With DFT-HSE06, we obtain for cubic Nb6IrAl (Pm-3, #200) a computed Eg of 0.0 eV.

Calculations on trigonal ScAl2Si2 (P-3m1, #164) with LAK yield a V/N of 19 Å^3/atom.

With DFT-r2SCAN, we obtain for hexagonal YRu6P4 (P-6m2, #187) a V/N of 14 Å^3/atom.

Calculations on tetragonal CaS2 (I4/mcm, #140) with HSE12 yield a computed direct band gap of 3.409 eV.

Calculations on hexagonal SrPdP (P-6m2, #187) with DFT-PBEsol yield a C13 of 43.90 GPa, a C33 of 102.8 GPa, a C44 of 33.03 GPa, a Drude plasma energy ħω_p averaged over directions of 4.925 eV, an in-plane Drude plasma frequency of 5.914 eV and a Drude plasma frequency for light polarized along c of 1.681 eV.

Calculations on double perovskite Ba2ScNbO6 with DFT-r2SCAN yield a V/N of 14 Å^3/atom.

With DFT-r2SCAN, we obtain for monoclinic Li2Al2SSe3 (C2, #5) a V/N of 22 Å^3/atom.

Calculations on trigonal SrAlSi2 (P-3m1, #164) (on the lattice of LaAlSi2) with DFT-HSE06 yield a computed Eg of 0.0 eV.

Calculations on monoclinic Mg4Hg2Se2TeS3 (C2, #5) with SevenNet-0 (machine-learned potential) (remark: without LO-TO splitting) yield a highest phonon wavenumber at q = 0 (without LO–TO splitting) of 299 cm-1.

Calculations on Zn3S2Te (I-4m2) with DFT (LDA) yield a computed Eg of 1.2 eV.

With PET-OMAD-S (machine-learned potential), we obtain for cubic MgAg2Zn (Fm-3m, #225) (remark: without LO-TO splitting) a highest phonon wavenumber at q = 0 (without LO–TO splitting) of 249 cm-1.

Calculations on Cd4TeSe3 (Pm-3m) with AM05 yield a V/N of 24 Å^3/atom.

With DFT-PBEsol, we obtain for orthorhombic Nb2VIr (Ama2, #40) a mean density of states in a window of roughly ±0.4 eV centred on EF of 0.844 states/eV per atom, a VRH shear modulus G of 110.2 GPa, a Hill-averaged Young's modulus of 287.0 GPa, a Γ-point frequency of the computational cell's topmost phonon branch of 316.3 cm-1, a ΔE_mix vs. Pm-3n Nb3Ir and Pm-3n V3Ir of 46.25 meV per atom and a VRH Poisson's ratio of 0.302.

Calculations on tetragonal InO (I4/mmm, #139) (+1% biaxial strain in the (001) plane) with DFT (LDA) yield a computed direct band gap of 0.531 eV.

With DFT-PBEsol, we obtain for monoclinic BaSr3Mg2As4 (Cm, #8) a V/N of 29 Å^3/atom.

Calculations on trigonal BeCd2Hg3Te6 (P3m1, #156) with PET-MAD-S 1.6+D3(BJ) (machine-learned potential) yield a C44 of 10.36 GPa, a VRH Poisson's ratio of 0.363, a vL (polycrystal) of 2.973 km s⁻¹, a shear sound speed (polycrystalline) of 1.377 km s⁻¹ and a Debye temperature from elastic constants of 144.6 K.

Calculations on orthorhombic Cd4HgSeTe4 (Imm2, #44) with DFT-HSE06 yield a heat of formation of -0.6 eV/atom.

Calculations on AuInGa2 (P4/mmm) with vdW-DF2 (remark: doubtful: it relaxed to a cell whose proportions differ from the given one's by over 8%) yield a mean density of states in a window of roughly ±0.2 eV centred on EF of 0.524 states/eV per atom and a mean magnitude of the group velocity on the Fermi surface of 7.295 10⁵ m/s.

With DFT-r2SCAN, we obtain for cubic WAl3 (Pm-3m, #221) (on the lattice of TiAl3) a mean density of states in a window of roughly ±0.2 eV centred on EF of 0.737 states/eV per atom and a mean magnitude of the group velocity on the Fermi surface of 4.239 10⁵ m/s.

Calculations on monoclinic Ba2V3O9 (P21, #4) with DFT-PBEsol yield a maximum site-projected spin moment of 0.713 μ_B.

Calculations on tetragonal Zn5Se4Te (I-4m2, #119) (-1% biaxial strain in the (100) plane) with Stillinger-Weber (force field) yield a softest optical mode frequency at q = 0 (negative if unstable) of 52.19 cm-1.

Calculations on cubic LaAlO3 (Pm-3m, #221) with DFT-PBEsol yield a Γ-point frequency of the computational cell's topmost phonon branch of 780.4 cm-1.

With DFT-HSE06, we obtain for trigonal Sc3N2 (P-3m1, #164) (+0.5% biaxial strain in the (0001) plane) a V/N of 14 Å^3/atom.

With PET-OMat-S (machine-learned potential), we obtain for tetragonal BaRuAs (P4/nmm, #129) (+1% biaxial strain in the (001) plane) (remark: without LO-TO splitting) a highest phonon wavenumber at q = 0 (without LO–TO splitting) of 248 cm-1.

With r2SCAN+SOC, we obtain for HfRh2Ga (I4/mmm) a mean density of states in a window of roughly ±0.4 eV centred on EF of 0.539 states/eV per atom.

With MACE-MPA-0 (machine-learned potential), we obtain for rhombohedral TaIrCoAl (R3m, #160) (-3% biaxial strain in the (110) plane) a V/N of 14 Å^3/atom.

Calculations on hexagonal Rb2Ag2SeTe (P-6m2, #187) with DFT-r2SCAN (remark: without LO-TO splitting) yield a highest phonon wavenumber at q = 0 (without LO–TO splitting) of 155 cm-1.

Calculations on rock salt SnSe with optPBE-vdW yield a V/N of 28 Å^3/atom. When SnSe (Fm-3m) is measured, the volume is 27.27 Å³/atom (diffraction).

Calculations on CdGa4P4S (R3m) with DFT-PBEsol yield an effective mass of electrons of 0.14 m0.

Calculations on 1T-MnSe2 with DFT-PBEsol yield a mean density of states in a window of roughly ±0.4 eV centred on EF of 0.567 states/eV per atom, a spin polarization near EF of -14.40 % and a maximum site-projected spin moment of 3.029 μ_B. In experiments on MnSe2 (pyrite, Pa-3), the ordered moment is 5 μB (for Mn).

Calculations on monoclinic Hf2SnS4TeSe (Cm, #8) (+2.25% shear strain between [100] and [010]) with BEEF-vdW (remark: doubtful) yield a strain energy Es of 0.335 meV per atom.

With DFT-HSE06, we obtain for tetragonal MgRh2Al (P4/mmm, #123) (remark: without LO-TO splitting) a highest phonon wavenumber at q = 0 (without LO–TO splitting) of 371 cm-1.